We ran SevenNet-l3i5 (machine-learned potential) on trigonal GeZnO2 (No. 156) (remark: doubtful: it relaxed to a cell whose proportions differ from the given one's by over 8%) and found that its E_f is -1.0 eV/atom.
We ran PBEsol on orthorhombic V2WNbO8 (No. 47) (remark: doubtful: it includes the strain energy of another functional's geometry) and found that its E_f is -2.3 eV/atom.
We ran LDA on orthorhombic SnPbSSe (No. 38) (remark: doubtful: it includes the strain energy of another functional's geometry) and found that its E_f is -0.5 eV/atom.
When monoclinic W3TiO8 (No. 10) is calculated with revTPSS (remark: doubtful: it includes the strain energy of another functional's geometry), the E_f is -2.0 eV/atom.
We ran PBEsol on orthorhombic Pb2ZrBaO7 (No. 74) and found that its E_f is -1.9 eV/atom.
When trigonal Zn6Te5S (No. 157) is calculated with PBEsol, the E_f is -0.4 eV/atom.
When rhombohedral ordered SnS1.75Te0.25 (No. 160) is calculated with SevenNet-l3i5 (machine-learned potential), the E_f is -0.3 eV/atom.
We ran PET-OMAD-S (machine-learned potential) on rock-salt ZrC (No. 225) and found that its E_f is -0.9 eV/atom. When ZrC (Fm-3m) is measured, the formation enthalpy is -207.1 kJ/mol (298 K).
We ran PET-OMat-S (machine-learned potential) on tetragonal NiCoFe (No. 107) and found that its E_f is 0.0 eV/atom.
We ran r2SCAN on monoclinic Sc7YN8 (No. 10) (remark: doubtful: it includes the strain energy of another functional's geometry) and found that its E_f is -2.2 eV/atom.
When tetragonal AlH2F (No. 123) is calculated with PBEsol, the E_f is -1.2 eV/atom.
We ran PBE on monoclinic ordered Sn0.25Si0.75O2 (No. 5) (remark: doubtful: it includes the strain energy of another functional's geometry) and found that its E_f is -2.3 eV/atom.
When rhombohedral Ga2SbBr (No. 166) is calculated with PBE (remark: doubtful: it includes the strain energy of another functional's geometry), the E_f is -0.2 eV/atom.
We ran PW91 on BiTaO4 (Cmmm) and found that its E_f is -2.1 eV/atom.
When orthorhombic Sn8HgAu (No. 21) is calculated with PET-MAD-S 1.6 (machine-learned potential), the E_f is 0.1 eV/atom.
When tetragonal HfRuPb2O6 (No. 87) is calculated with SCAN (remark: doubtful: it includes the strain energy of another functional's geometry), the E_f is -2.0 eV/atom.